First-principles data

compound	symmetry	system	method	remark	result
Sc3As2S	#71	-	r2SCAN+rVV10	-	formation energy -1.82 eV/atom
Sb8O11	#8	-	G0W0 with spin-orbit coupling	-	calculated band gap 3.20 eV
CsBa2Pu2O6F	#63	-	r2SCAN+rVV10	the magnetic order is undecided	net magnetic moment 0.67 μB/atom
calcium hafnate	#148	-	LDA	-	density 6.86 g/cm³; energy above competing phases 34 meV/atom
CuTaO3	#12	-	r2SCAN	-	volume 14.5 Å³/atom
KAg3GaTa3O12	R-3m	(0001) surface	r2SCAN	-	surface energy 0.34 J/m2
CuVO3	#12	-	r2SCAN+U	-	density 4.53 g/cm³; energy above competing phases 35 meV/atom
NdPaO4	#123	-	HSE06	4f levels left out	calculated band gap 3.82 eV
SrNd2Ga2O7	#63	-	r2SCAN	-	bulk modulus 166 GPa
ZnSCl2	#5	gap: HSE06, wavelength: 589, thickness: 500	an independent-particle absorption spectrum (r2SCAN, shifted to HSE06's gap)	-	calculated height of the onset of absorption above the band gap 0.29 eV; refractive index at 589 nm 1.77; birefringence at 589 nm 0.139
lanthanum vanadate	#88	-	r2SCAN+U	-	formation energy -3.20 eV/atom
CaCdBe2F8	#82	-	a hybrid's calculation of manganese's light (HSE06 ΔSCF on r2SCAN+U's structure, scaled to measurement)	-	energy of Mn²⁺'s emission 2.62 eV
GaSiTe	P-3m1	-	HSE06	-	calculated band gap 1.29 eV
MnFe6Si(2 0 1) slab	#200	-	r2SCAN	-	work function 4.22 eV
Zr3O3N2(1 -1 0) slab	#2	-	r2SCAN	-	surface energy 1.03 J/m2
Mg23OsMo8O48	#1	-	HSE06	-	volume 10.4 Å³/atom
In(NO3)(OH)F	#12	-	HSE06+D3	-	calculated band gap 5.18 eV
Ba3PtZrSe2S4	Cc	-	HSE06	-	calculated least direct gap 2.50 eV
Zn5SCl4	#88	-	a hybrid's calculation of manganese's light (HSE06 ΔSCF on r2SCAN+U's structure, scaled to measurement)	-	energy of Mn²⁺'s emission 2.21 eV
Ba4Zn5As4O3	I-4m2	-	HSE06	-	calculated band gap 0.89 eV
Zr5PdGe2	#63	-	r2SCAN	-	volume 19.9 Å³/atom
Ni6GeB2(1 1 2) slab	#71	no spin	r2SCAN	-	work function 4.90 eV
strontium metaborate	#14	-	r2SCAN+rVV10	-	calculated band gap 7.01 eV
MgB2N2	#166	-	r2SCAN	-	density 3.41 g/cm³; energy above competing phases 404 meV/atom; cohesive energy 5.42 eV/atom